{"compound": "hcp Pb", "space_group": "P63/mmc", "system": "(0001) surface, 14.6 Å film", "method": "PBE", "work function [eV]": 3.70, "measured": "Pb (Fm-3m): work function 4.1 eV (photoelectric)"}
{"compound": "LaYGa₂O₆", "space_group": "R32", "method": "LDA", "remark": "doubtful: the cell and its end members may not have kept one structure", "energy of mixing from LaGaO3 and YGaO3 in the R-3c structure [meV/atom]": 12.96}
{"compound": "alpha-Al", "method": "LDA", "Drude plasma energy (mean over directions) [eV]": 12.55, "resistivity times mean free path, ρλ (mean over directions) [10⁻¹⁶ Ω m²]": 4.967, "measured": "plasma energy 14.8 eV, product of resistivity and mean free path 7.6 10⁻¹⁶ Ω m² (single crystal, by Fuchs' model, residual resistivity against thickness)"}
{"compound": "GaAl2N3", "space_group": "P-3m1", "system": "(11-20) surface, 7.3 Å film", "method": "r2SCAN", "electron affinity [eV]": 4.18}